First-principles data

| Crystal | Symmetry | Case | Theory | Volume [Å³/atom] | experiment |
|---|---|---|---|---|---|
| YScO3 (yttrium orthoscandate) | No. 194 | (0001) in-plane biaxial strain of +1.5% | LAK | 14.1 | - |
| Ruddlesden-Popper distrontium titanate | - | pressure: 2 GPa | r²SCAN | 13.5 | Sr2TiO4 (I4/mmm) at ambient pressure: volume 13.58 Å³/atom (diffraction) |